First-principles data

compound  space group  system  functional  volume per atom [Å³ per atom]  experimental value
ordered Cd₀.₇₅Hg₀.₂₅S₀.₅Se₀.₅  Pmm2  (100)-plane biaxial strain: -0.75%  MACE-MPA-0 (machine-learned potential)  28.2  -
rock-salt PbSe  -  -  r2SCAN meta-GGA  29.4  volume 28.71 Å³/atom (diffraction)
CdZnAsF  P6̄m2  P = 6 GPa  CHGNet 0.3.0 (machine-learned potential)  20.3  -
ordered Cd₀.₅Zn₀.₅O  P3m1  -  RPBE  14.8  -
GaSbSeTe2  R3m  -  DFT-LDA  26.8  -
NbWS₂Te₂  P3m1  -0.5% [11̄00] uniaxial strain  PBE+D3(BJ)  21.4  -
Mo  Im3̄m  P = 3 GPa  DFT (PBE)  15.6  Mo (Im-3m) at ambient pressure: volume 15.59 Å³/atom (diffraction)
nitratine (NaNO₃)  -  (0001)-plane biaxial strain: +0.75%  DFT (PBEsol)  12.5  unstrained NaNO3 (R-3c): volume 12.50 Å³/atom (diffraction)
ordered W₀.₅Mo₀.₅  Cmmm  (010)-plane biaxial strain: +3%  DFT-LDA  15.9  -
ordered In₀.₇₅Ga₀.₂₅Se₀.₅S₀.₅  P3m1  (0001)-plane biaxial strain: -2%  PBE+D3(BJ)  25.9  -
MnP-type PtSi  -  (100)-plane biaxial strain: +2%  PET-OMat-S (machine-learned potential)  15.6  unstrained PtSi (Pnma): volume 14.79 Å³/atom (diffraction)
ordered Al₀.₅Ga₀.₅P₀.₇₅As₀.₂₅  Pm  +1.6% [100] uniaxial strain  PET-OMAD-S (machine-learned potential)  21.1  -
NiAg₂Al₅  Pmm2  (001)-plane biaxial strain: +2.4%  DFT (PBEsol)  15.6  -
8H-ZnS  -  -  r2SCAN meta-GGA  19.6  volume 19.71 Å³/atom (8-layer polytype, diffraction)
Fe₄Ni  R3̄m  -  SevenNet-0 (machine-learned potential)  11.1  -
ordered Sn₀.₇₅Si₀.₂₅O₂  Immm  -  DFT (PBE)  11.4  -
ordered ZnSn₀.₅Ge₀.₅O₃  R3  (0001)-plane biaxial strain: -1%  DFT (PBE)  10.9  -
In2GaP3  P3m1  -  DFT (PBEsol)  23.6  -
HfZrSiN₃  P3m1  -  r2SCAN meta-GGA  10.5  -
Cs₂GeCl₃I₃  R3m  +1.5% [0001] uniaxial strain  DFT (PBEsol)  37.0  -
ordered In₀.₅Ga₀.₅Sb₀.₅As₀.₅  P3m1  -  PET-MAD-S 1.6 (machine-learned potential)  28.7  -
hexagonal NiSe  P63/mmc  at 5 GPa  r2SCAN meta-GGA  14.6  NiSe (P63/mmc) at ambient pressure: volume 15.55 Å³/atom (diffraction)
ZrTaHf2N4  R-3m  -  DFT (PBEsol)  11.2  -
In₃PAsSb  Imm2  -  DFT (PBEsol)  29.3  -